formula & space group & method & remark & volume per atom [Å³ per atom] & measured \\
\hline
Al12Sb3PAs8 & Cm & PET-MAD-S 1.6 (machine-learned potential) & - & 24.2 & - \\
HInO2 & Pmn21 & PBEsol & - & 9.9 & volume = 9.80 Å³/atom (diffraction) \\
K4ZnP2 & R-3m & MACE-MPA-0 (machine-learned potential) & - & 34.2 & volume = 34.53 Å³/atom (diffraction) \\
2H-gallium monosulfide & - & MACE-MPA-0+D3(BJ) (machine-learned potential) & - & 22.1 & volume = 21.57 Å³/atom (diffraction) \\
PbSbO2Cl & Cmcm & PET-OMat-S (machine-learned potential) & - & 19.6 & volume = 18.69 Å³/atom (diffraction) \\
CuPt-ordered InP0.5As0.5 & R3m & PBEsol & - & 26.8 & - \\
diamond-cubic germanium & - & PBE & - & 23.9 & volume = 22.64 Å³/atom (298 K, diffraction) \\
ordered Cd0.75Hg0.25Te & P-43m & PBE+D3 & - & 35.3 & - \\
rock-salt ZnO & Fm-3m & vdW-DF-cx & - & 9.8 & ZnO (P63mc): volume = 11.90 Å³/atom (293 K, diffraction) \\
In3GaSe3S & Pm & PET-OMat-S+D3(BJ) (machine-learned potential) & - & 27.3 & - \\
fcc metallic silver & - & PBE+D3(BJ) & - & 16.8 & volume = 17.05 Å³/atom (293 K, diffraction) \\
CaMgCr4O8 & F-43m & PBEsol & not the ground state & 11.0 & - \\
InAlAsSb & R3m & PET-MAD-S 1.6 (machine-learned potential) & - & 28.6 & - \\
zinc indium selenide (ZnIn2Se4) & Aem2 & PBEsol & - & 26.5 & ZnIn2Se4 (I-4): volume = 26.60 Å³/atom (diffraction) \\
thiospinel CuTi2S4 & - & PBE & - & 17.9 & volume = 17.89 Å³/atom (293 K, diffraction) \\
rock-salt CdS & Fm-3m & LDA & - & 19.0 & CdS (F-43m): volume = 24.81 Å³/atom (diffraction) \\
Na2CaV4O12 & P4/nbm & PET-OMAD-S+D3(BJ) (machine-learned potential) & - & 13.4 & - \\
MgSn3O4 & Amm2 & LDA & - & 16.5 & - \\
SnGe2SeTe2 & Cm & PET-OMat-S (machine-learned potential) & - & 28.5 & - \\
Hg4SeTe3 & Cm & Stillinger-Weber (force field) & - & 32.2 & - \\
zinc-blende Si0.5Ge0.5 & - & PBE & - & 21.9 & - \\
YScCl2 & P2/m & PBE+D3(BJ) & - & 24.7 & - \\
CdGa4As4S & R3m & PET-OMat-S (machine-learned potential) & - & 24.3 & - \\
3C-gallium monophosphide & - & PBEsol+D3 & - & 20.3 & volume = 20.24 Å³/atom (diffraction) \\
Ta2W4CN5 & Cm & rev-vdW-DF2 & - & 10.5 & - \\
caesium dihydrogen arsenate (CsH2AsO4) & P2_1/m & MACE-MPA-0+D3(BJ) (machine-learned potential) & - & 15.8 & CsH2AsO4 (Fdd2): volume = 15.72 Å³/atom (diffraction) \\
PtTe & R-3m & SevenNet-l3i5 (machine-learned potential) & - & 23.7 & volume = 22.65 Å³/atom (diffraction) \\
Bi4Te3 & C2/m & GFN1-xTB (tight binding) & - & 31.4 & Bi4Te3 (R-3m): volume = 34.22 Å³/atom (diffraction) \\
W2Pt4NiSi5 & Pm & r²SCAN & - & 14.7 & - \\
VNbO4 & Pmn2_1 & PBE & doubtful & 11.3 & - \\
ordered Ge0.75Si0.25 & P3m1 & PBE & - & 23.1 & - \\
Sr2ZrSnO6 & Fm-3m & PBE & - & 14.2 & - \\